First-principles data

Calculations on CrCoLi₂O₄ [C2/m, monoclinic] (uniaxial strain ∥ [001]: +1%) with WC yield a largest atomic spin magnetic moment of 2.480 Bohr magnetons.
Calculations on CoMn₂S₂O₄ [Cm, monoclinic] with HISS yield a largest atomic spin magnetic moment of 2.970 Bohr magnetons.
Calculations on Ir₂CrTe₄ [C2/m, monoclinic] with HSE12s yield a largest atomic spin magnetic moment of 3.878 Bohr magnetons.
Calculations on Tl2LiCrH6 [P-3m1] with WC yield a largest atomic spin magnetic moment of 2.545 Bohr magnetons.
With HSE06+D3, we obtain for OsHBr2Cl4 [C2/m] (-3% biaxial strain in the (100) plane) a largest atomic spin magnetic moment of 2.085 Bohr magnetons, a strain energy per atom of 4.093 meV/atom and a ⟨σ_∥⟩ (tension positive) of -0.802 GPa.
Calculations on Gd₂CN₂O₂ [P3̄m1, trigonal] with DD-RSH-CAM yield a largest atomic spin magnetic moment of 6.981 Bohr magnetons.
With SOGGA11, we obtain for CrMn₂ZnO₆ [R3, rhombohedral] (+0.75% (0001) biaxial strain) a largest atomic spin magnetic moment of 3.150 Bohr magnetons.
Calculations on RuSc₂LiO₆ [C2/m, monoclinic] with TASK yield a largest atomic spin magnetic moment of 2.128 Bohr magnetons.
Calculations on Co₂Rb₂O₃F₂ [Cm, monoclinic] with PBE+U yield a largest atomic spin magnetic moment of 2.900 Bohr magnetons.
Calculations on BiOsCa₂O₆ [R3̄, rhombohedral] with LDA yield a largest atomic spin magnetic moment of 1.354 Bohr magnetons.
Calculations on MnB₂GeO₆ [R3̄, rhombohedral] (collinear AFM, moments changing sign from one (0001) plane to the next) with r2SCAN yield a largest atomic spin magnetic moment of 4.468 Bohr magnetons and an E − E_FM (FM-initialized reference) of -1.04 meV per Mn atom.
With HSEsol, we obtain for V₂SnHf₂Se₁₀ [P3̄m1, trigonal] a largest atomic spin magnetic moment of 1.432 Bohr magnetons.
With r2SCAN+rVV10, we obtain for FeBaS₂O₈ [P3̄m1, trigonal] ([0001] axis strained by +1.5%, remaining dimensions unchanged) a largest atomic spin magnetic moment of 3.614 Bohr magnetons.
With rVV10+SOC, we obtain for NdOI [P4/nmm, tetragonal] (at the lattice parameters of NdOAt) a largest atomic spin magnetic moment of 2.864 Bohr magnetons and a maximum absolute local orbital moment of 2.337 Bohr magnetons.
With PBEsol, we obtain for Nd₂BaO₄ [Cmcm, orthorhombic] a largest atomic spin magnetic moment of 2.835 Bohr magnetons.
Calculations on β-Mn2V2O7 [C2/m] (-0.8% biaxial strain in the (001) plane) with PBEsol (remark: doubtful: it relaxed to a cell whose proportions differ from the given one's by over 8%) yield a largest atomic spin magnetic moment of 3.840 Bohr magnetons, a strain energy per atom of 0.734 meV/atom and a ⟨σ_∥⟩ (tension positive) of -1.209 GPa. In experiments on unstrained Mn2V2O7 (alpha, triclinic, P-1), the ordered moment is 5.19 μB (single crystal, for Mn, 4 K, single-crystal neutron diffraction refinement).
Calculations on RuRbF₆ [R3̄m, rhombohedral] with PBEsol0 yield a largest atomic spin magnetic moment of 2.254 Bohr magnetons.
With mBEEF, we obtain for TaFeBa₂O₆ [P4/mmm, tetragonal] (remark: not the ground state; doubtful: the k-mesh, or the interpolation on it, may be too coarse) a largest atomic spin magnetic moment of 3.997 Bohr magnetons.
Calculations on MnSrNa₂P₂O₈ [P3̄m1, trigonal] with revTPSS yield a largest atomic spin magnetic moment of 4.482 Bohr magnetons.
With HISS, we obtain for Np₂S₅ [P4₂/nmc, tetragonal] (remark: doubtful: the k-mesh, or the interpolation on it, may be too coarse) a largest atomic spin magnetic moment of 2.913 Bohr magnetons.
Calculations on MgCrF5 [C2/c] (spins parallel) with PBEsol yield a largest atomic spin magnetic moment of 2.790 Bohr magnetons.
With HSE06, we obtain for Ga₂Mn₂S₅ [P3̄m1, trigonal] (collinear AFM, moments changing sign from one (112̄0) plane to the next) a largest atomic spin magnetic moment of 4.487 Bohr magnetons.
With N12, we obtain for C₁₆H₂₄F₄CuN₂ [C2, monoclinic] a largest atomic spin magnetic moment of 0.634 Bohr magnetons.
With PBEsol, we obtain for CoTlAgCl₄ [I4̄, tetragonal] (uud spin arrangement) a largest atomic spin magnetic moment of 2.374 Bohr magnetons and a relative energy vs. the run started with all spins parallel of 2.380 meV per Co atom.
With PBEsol+SOC, we obtain for L12 Ga₃Np a largest atomic spin magnetic moment of 3.357 Bohr magnetons and a maximum absolute local orbital moment of 2.475 Bohr magnetons. As measured, it has an ordered moment of 1.56 μB (polycrystal, for Np, 237Np Mössbauer hyperfine field).
Calculations on TaMn₂CoO₆ [P1, triclinic] with optB86b-vdW yield a largest atomic spin magnetic moment of 3.985 Bohr magnetons.
With HSE06, we obtain for HfCo₂NiO₆ [R3, rhombohedral] (+0.8% (0001) biaxial strain) a largest atomic spin magnetic moment of 1.720 Bohr magnetons.
With HSE06, we obtain for Zr3VS2Se6 [P3m1] a largest atomic spin magnetic moment of 1.382 Bohr magnetons.
Calculations on SnVO₄ [Pmc2₁, orthorhombic] with r2SCAN+rVV10 yield a largest atomic spin magnetic moment of 0.881 Bohr magnetons.
Calculations on VW₃S₆Se₂ [P3m1, trigonal] (at 1 gigapascals) with HSE03 yield a largest atomic spin magnetic moment of 0.994 Bohr magnetons.
Calculations on RuBaO₄ [I4₁/a, tetragonal] with HSE06 (remark: not the ground state) yield a largest atomic spin magnetic moment of 1.140 Bohr magnetons.
With PBEsol, we obtain for MnGe₂O₅ [P1̄, triclinic] (at the lattice parameters of HgGe₂O₅) a largest atomic spin magnetic moment of 4.468 Bohr magnetons.